Simulation summary

Compound & Symmetry & Case & Method & Remark & Result & experiment \\
\hline
Mn4Co3Ni & I4/mmm & (100) surface plane, 8.0 Å thin film & DFT (PBEsol) & - & surface energy 2.62 J/m2 & - \\
Mg3PtAu2 & P4/mmm & (101) surface plane, 9.1 Å thin film & rev-vdW-DF2 & - & density of states within about 0.2 eV of the Fermi level 0.358 states/eV per atom & - \\
TaB & Cmcm & Cd substituting for Ta, 1 in 14 & MACE-MPA-0 (machine-learned potential) & - & substitution energy 4.21 eV & - \\
HfTiCu2Ge4 & P4mm & zirconium at the titanium position (Zr(Ti)), 1 out of 4 & r²SCAN+SOC & doubtful: it includes the strain energy of another functional's geometry & substitution energy -0.59 eV & - \\
Pd8ON15 & P1 & two solute atoms far from each other & DFT (LDA) & doubtful: it includes the strain energy of another functional's geometry & interaction energy of the pair (negative for attraction) 0.082 eV & - \\
CrB-type YGe & - & (100) surface plane, 10.6 Å thin film & DFT (PBEsol) & - & surface energy 1.68 J/m2 & - \\
UMn4P2 & P42/mnm & neutral U vacancy, 28-atom cell & MS-PBEl & doubtful & density of states within about 0.4 eV of the Fermi level 1.043 states/eV per atom; spin polarisation near the Fermi level -17.79 %; net spin moment of the cell 17.09 μB; largest spin moment on one atom 1.465 μB & - \\
CoCu3Al4 & P4/mmm & (110) surface plane, 4.1 Å thin film & WC & - & computed band gap 0.00 eV & - \\
K4MnBr6 & R-3c & neutral vacant potassium site (Va(K)) (6-fold site), periodic cell with 44 atoms & DFT (PBEsol) & - & computed widest gap near the Fermi level 1.826 eV; computed gap between filled and empty levels 0.000 eV & - \\
SrNi2TeO6 & R3 & neutral Cu interstitial, 40-atom cell, from the pure elements & r²SCAN+rVV10 & - & defect formation energy 2.30 eV & - \\
Rh15Ir2Pt19 & Cm & dopants on nearby sites & r²SCAN-L & - & density of states within about 0.4 eV of the Fermi level 1.554 states/eV per atom & - \\
monoclinic strontium orthosilicate & - & silver at the silicon position (Ag(Si)), 1 out of 4 & DFT (r2SCAN) & - & lattice constant a 5.777 Å; lattice constant b 7.130 Å; lattice constant c 11.07 Å; mean distance from the doped site to its 4 nearest neighbours 2.059 Å; change in volume per atom 3.956 % & - \\
SrLiSn & P-6m2 & - & DFT (r2SCAN) & - & density of states within about 0.4 eV of the Fermi level 0.256 states/eV per atom & - \\
Ca4MgIn3 & R-3m & - & DFT (PBEsol) & - & energy of formation -0.43 eV/atom & - \\
HfMoSi & P-62m & - & DFT (r2SCAN) & - & density of states within about 0.4 eV of the Fermi level 0.829 states/eV per atom & - \\
TaSnS3Se & P3m1 & P substituting for S (site 2 of 3), 1 in 12 & HSE06+D3(BJ) & doubtful & substitution energy 2.09 eV & - \\
NaCuMnSe2 & Cm & - & BLYP & - & largest spin moment on one atom 4.136 μB & - \\
thallium aluminum molybdate & P-3m1 & (10-10) surface plane, 4.8 Å thin film & revTPSS & - & work function 4.55 eV & - \\
RbAg2AuSe2 & C2/m & - & DFT (r2SCAN) & - & volume 30.7 Å³/atom & - \\
Mn3Sn & P63/mmc & - & hybrid DFT (HSE06) & - & net moment 2.64 μB/atom & - \\
tungsten diphosphide & Cmc21 & silver at the tungsten position (Ag(W)), 8.33% Ag substitution & DFT (PBEsol) & doubtful: the average over energy may be far from the value at the Fermi level itself, and can even change the other way & density of states within about 0.4 eV of the Fermi level 0.228 states/eV per atom & - \\
IrCo3Si2 & Pmc21 & neutral iridium-on-cobalt antisite (Ir(Co)) (next to 4 Si), periodic cell with 24 atoms & hybrid DFT (HSE06) & doubtful: the cells may be in different spin or electronic states, so their differences needn't come from the stated change & density of states within about 0.4 eV of the Fermi level 0.235 states/eV per atom; spin polarisation near the Fermi level -19.33 %; net spin moment of the cell 11.75 μB; largest spin moment on one atom 1.864 μB & - \\
W3GeSi5 & Fmm2 & neutral germanium-on-tungsten antisite (Ge(W)) (next to 3 Ge and 7 Si), periodic cell with 27 atoms & DFT (r2SCAN) & - & density of states within about 0.4 eV of the Fermi level 0.212 states/eV per atom & - \\
CuTiGe & I4/mmm & - & r²SCAN+SOC & doubtful: it includes the strain energy of another functional's geometry & energy of formation -0.49 eV/atom & - \\
Nb3VGa2C2 & P3m1 & (11-20) surface plane, 6.1 Å thin film & DFT (r2SCAN) & - & density of states within about 0.2 eV of the Fermi level 0.645 states/eV per atom & - \\
Rb2LiCrBr6 & P-3m1 & (10-10) surface plane, 18.9 Å thin film & MS1 & - & ionization energy 5.94 eV & - \\
BaMgO2 & Pnma & (001) surface plane, 12.0 Å thin film & vdW-DF & - & ionization energy 4.46 eV & - \\
Cs2MnCl6 & Fm-3m & (110) surface plane, 7.2 Å thin film & PBEsol+DMFT & - & largest lasting moment of a d shell in the paramagnet 3.233 μB; largest instantaneous moment of a d shell 3.445 μB & - \\
Cu2CoBr4 & I-42m & (101) surface, 14.8 Å film & HISS & - & electron affinity 3.49 eV & - \\
Zr2Ta2MoC5 & Imm2 & (010) surface, 6.8 Å film & hybrid DFT (HSE06) & - & density of states within about 0.2 eV of the Fermi level 0.240 states/eV per atom & - \\
Ti3In & - & (001) thin film, thickness ≈ 10 Å, indexed as {10-10} in the underlying hexagonal cell, Al substituted for the outermost In & DFT (PBEsol) & - & density of states within about 0.2 eV of the Fermi level 1.169 states/eV per atom & - \\
CuAu-ordered copper indium sulfide & - & - & B1WC & - & computed widest gap near the Fermi level 1.046 eV; computed gap between filled and empty levels 1.046 eV & CuInS2 (I-42d): band gap 1.5 eV (optical absorption and thermoreflectance) \\